compound & space group & system & functional & result & lab value \\
\hline
CrRh & Pmma & [010]–[001] shear strain: +5.4% & LAK & average DOS within approximately ±0.2 eV of the Fermi level 1.062 states/eV per atom; average v$_F$ 3.405 10⁵ m/s & - \\
UAsTe & P4/nmm & +4.5% biaxial strain in the (001) plane, other dimensions held & DFT-LDA & average DOS within approximately ±0.2 eV of the Fermi level 3.245 states/eV per atom; spin polarization near the Fermi level 89.92 %; maximum site-projected spin moment 2.082 μ_B & unstrained UAsTe (I4/mmm): ordered moment 1.59 μB (for U, at liquid helium temperature, by neutron diffraction) \\
GaIn$_2$B$_2$P$_4$N & Imm2 & - & DFT (PBEsol) & average DOS within approximately ±0.2 eV of the Fermi level 0.089 states/eV per atom & - \\
MgAg2Zn & P4/mmm & on the lattice of MgAg2Sn & hybrid DFT (HSE06) & average DOS within approximately ±0.2 eV of the Fermi level 0.251 states/eV per atom & - \\